DFT-LDA predicts that GaAl3Sb4 in Pmm2 (at 8 GPa) (remark: doubtful: the k-mesh, or the interpolation on it, may be too coarse) has a density of states within about 0.2 eV of the Fermi level of 0.440 states/eV per atom.

GGA-PBEsol gives Li₂I₃ in R3̄c (pressure: 8 GPa) a lattice constant a of 6.277 Å, a lattice constant c of 19.98 Å, a density of 5.768 g/cm³, a mean distance to the nearest neighbour of 2.690 Å, a shortest distance from Li to its first shell of neighbours of 2.690 Å and a longest distance from Li to its first shell of neighbours of 3.184 Å.

PW91 predicts that rhombohedral Sb in R-3m (remark: doubtful) has a density of states within about 0.4 eV of the Fermi level of 0.167 states/eV per atom.

DFT-LDA gives Sr₂TiSnO₆ in P4/mmm a density of 5.907 g/cm³, a mean distance to the nearest neighbour of 2.104 Å, a lattice constant a of 3.953 Å, a lattice constant c of 7.875 Å and a mean distance from the Ti site to its 6 nearest neighbours of 1.950 Å.

GGA-PBEsol gives Hf₂Sn₂S₇Se in Cm a lattice constant a of 12.71 Å, a lattice constant b of 7.250 Å, a lattice constant c of 7.288 Å, a density of 5.378 g/cm³, a mean distance to the nearest neighbour of 2.537 Å and a β of the conventional cell of 124.4 °.

When GaSe (P63mc) is measured, the hole mass is 1.17 m_e (film, 3 layers, in the basal plane, room-temperature ARPES). rev-vdW-DF2 predicts that δ-gallium selenide (+1% uniaxial deformation along [112̄0]) has a hole mass (harmonic mean over directions) of 0.176 m_e, an energy relative to the unstrained cell of 0.566 meV/atom and a uniaxial stress, positive in tension of 0.805 GPa.

revPBE gives WMoN₂ in P3m1 (remark: doubtful) a mean Fermi velocity of 3.491 10⁵ m/s.

GGA-PBEsol predicts that TaRuRhCo in Pmmm (-3% uniaxial deformation along [010]) has a volume of 13.3 Å³ per atom.

r2SCAN meta-GGA gives HfTiW₂O₁₀ in Pmm2 (remark: doubtful: it includes the strain energy of another functional's geometry) a formation energy of -2.76 eV per atom.

HSE06@PBE gives Li₂AgSb in Cmcm (+0.8% isotropic strain within the (001) plane) a computed smallest direct gap of 0.620 eV.

HSE06@PBE predicts that Ca2Bi2O5 in P21/c has a computed smallest direct gap of 2.962 eV.

AM05 predicts that Mo4AlS8 in F-43m has a density of states within about 0.4 eV of the Fermi level of 0.529 states/eV per atom.

GGA-PBE gives Pb2ZrTiO6 in P4/mmm (at 5 GPa, started as P4/mmm) a volume of 13.2 Å³ per atom.

GGA-PBEsol gives CrNbN₂ in P4/mmm (opposite spins on successive (100) layers) a density of 7.449 g/cm³ and a mean distance to the nearest neighbour of 2.114 Å.

PBE+D3(BJ) gives V2S3Se in P-6m2 (-1.5% biaxial strain in the (0001) plane) a volume of 16.8 Å³ per atom.

r2SCAN meta-GGA gives a freestanding sheet of tungsten disulfide an ionization potential of 5.89 eV.

PET-MAD-S 1.6+D3(BJ) (machine-learned potential) gives InGaAlAs₃ in Pmm2 (+1.5% uniaxial deformation along [001]) a volume of 24.4 Å³ per atom.

GGA-PBEsol predicts that PbSnS₂ in R3̄m (remark: doubtful: it includes the strain energy of another functional's geometry) has an energy relative to the Cm structure of 0.20 meV/atom.

Experimentally, AlSb (sphalerite, F-43m) has a density of 4.218 g/cm³. GGA-PBE predicts that wurtzite AlSb in P63mc has a lattice constant a of 4.395 Å, a lattice constant c of 7.232 Å, a density of 4.083 g/cm³ and a mean distance to the nearest neighbour of 2.696 Å.

PET-MAD-S 1.6 (machine-learned potential) predicts that Re2Ag in Cmmm (remark: doubtful: it relaxed to a cell whose proportions differ from the given one's by over 8%) has a shear modulus (Hill average) of 49.30 GPa, a Young's modulus (Hill average) of 139.1 GPa, a Poisson's ratio (Hill average) of 0.411, a longitudinal speed of sound in a polycrystal of 4.352 km/s, a transverse speed of sound in a polycrystal of 1.693 km/s and an elastic Debye temperature of 229.4 K.

SevenNet-0+D3(BJ) (machine-learned potential) gives Ga₄AlPAs₄ in R3m (-1% isotropic strain within the (0001) plane) a volume of 22.0 Å³ per atom.

r2SCAN meta-GGA gives LaTiNO₂ in Pmma a formation energy of -3.02 eV per atom.

As measured, Ge3N4 (phase not stated) has a formation enthalpy of -63 kJ/mol, or -0.0933 eV/atom. GGA-PBEsol gives β-Ge3N4 in P63/m (remark: doubtful) a formation energy of -0.16 eV per atom.

RPBE predicts that SnSi₅Ge₅C in Pm (+2% uniaxial deformation along [100]) has a density of states within about 0.4 eV of the Fermi level of 0.114 states/eV per atom.

GGA-PBEsol predicts that Co2InP in P21 has a formation energy of -0.21 eV per atom.

PET-OMat-S (machine-learned potential) gives Mg₃Ag₂Se₄ in P4̄3m a longitudinal speed of sound in a polycrystal of 3.818 km/s, a transverse speed of sound in a polycrystal of 1.645 km/s and an elastic Debye temperature of 187.1 K.

rSCAN predicts that GaTaC2 in P63mc has a computed smallest direct gap of 1.409 eV.

Measurements on unstrained BaTiO3 (P4mm) find a smallest direct gap of 3.05 eV (298 K, optical absorption). GW (G0W0@PBEsol) predicts that barium titanate in Amm2 (-1.5% uniaxial deformation along [001]) has a computed smallest direct gap of 3.927 eV.

PBE+D3 gives cadmium tin arsenide in P3m1 (pressure: 2 GPa) a volume of 27.8 Å³ per atom.

PET-OMat-S+D3(BJ) (machine-learned potential) predicts that HfSi₅N₈ in I4̄ has an elastic constant C11 of 189.9 GPa, an elastic constant C12 of 347.3 GPa, an elastic constant C13 of 181.9 GPa, an elastic constant C33 of 255.5 GPa and an elastic constant C44 of 119.9 GPa.

GGA-PBE predicts that γ-TiCu in P4/nmm (at 8 GPa) has a resistivity times mean free path, ρλ (in the basal plane) of 9.428 10⁻¹⁶ Ω m² and a resistivity times mean free path, ρλ (along c) of 13.70 10⁻¹⁶ Ω m².

GGA-PBE predicts that Zr₂NbO₆ in P3̄m1 (+3% biaxial (0001) strain at constant perpendicular cell length) has a mean distance to the nearest neighbour of 2.209 Å, a shortest distance from Nb to its first shell of neighbours of 2.160 Å and a longest distance from Nb to its first shell of neighbours of 2.229 Å.